Simulation summary

V<sub>2</sub>MoO<sub>8</sub> in Cmm2, orthorhombic, +2% uniaxial strain along [100], other dimensions held
functional: DD-r²SCANH
calculated energy band gap: 2.58 eV

Sc2NiAg in Fm-3m
functional: OFR2
ΔH<sub>f</sub>: -0.33 eV per atom

ordered Ba<sub>0.5</sub>Sr<sub>0.5</sub>GeO<sub>3</sub> in Fm-3m, cubic
functional: DFT (r2SCAN)
electron effective mass m*: 0.12 mₑ

RaInO6I in P312
functional: DFT (LDA)
volume: 16.2 A^3/atom

Ti<sub>3</sub>S<sub>3</sub>Se<sub>2</sub>Te in R3, rhombohedral, at 2 GPa
functional: vdW-DF-C09
calculated energy band gap: 0.00 eV

Hf<sub>3</sub>PtSe<sub>8</sub> in P-3m1, trigonal, -0.8% biaxial strain in the (0001) plane
functional: HSE06+D3(BJ)
calculated direct band gap: 1.514 eV
E(ε) − E(0): 1.517 meV atom⁻¹
mean in-plane normal stress in the tension-positive convention: -1.359 GPa

ScLaCuGa in F-43m, cubic
functional: hybrid DFT (HSE06)
remark: without LO-TO splitting
highest Γ-point phonon frequency: 168 cm^-1

Rh<sub>5</sub>Zn in P4/mmm, tetragonal, +0.8% biaxial strain in the (001) plane
functional: DFT (r2SCAN)
frequency of the lowest Γ-point optical mode (negative values denote imaginary frequencies): 90.13 cm^-1

Na<sub>2</sub>PdO<sub>2</sub> in R-3m, rhombohedral
functional: SevenNet-0 (machine-learned potential)
remark: doubtful: it relaxed to a cell whose proportions differ from the given one's by over 8%
volume: 19.0 A^3/atom

SrMgCuGa in R3m, rhombohedral
functional: MACE-MPA-0 (machine-learned potential)
elastic stiffness constant C<sub>44</sub>: 17.34 GPa
ν<sub>H</sub>: 0.271
longitudinal sound velocity v<sub>l</sub> (polycrystalline): 3.753 km/s
polycrystalline transverse sound velocity: 2.104 km/s
Debye temperature from elastic wave velocities: 237.9 K

ordered Rb<sub>1.5</sub>K<sub>0.5</sub>Po in P-4m2, tetragonal
functional: r²SCAN+D3(BJ)-ATM
volume: 52.7 A^3/atom

cubic indium mononitride
functional: vdW-DF-cx
volume: 16.0 A^3/atom
lab value: InN (P63mc): volume = 15.39 Å³/atom (diffraction)